First-principles data

LiMnAs (space group P4/nmm) | r²SCAN+rVV10 | maximum local magnetic moment: 4.01 μ_B | magnetization: 0.00 T | ferromagnetic stabilization energy relative to the lowest competing magnetic order: -435.5 meV per magnetic atom [observed: ordered moment = 3.72 μB (for Mn, at 1.6 K, by neutron diffraction, on a powder)]
ReAlSi (space group Cm) | r²SCAN+rVV10 | energy above the convex hull of competing phases: 36 meV per atom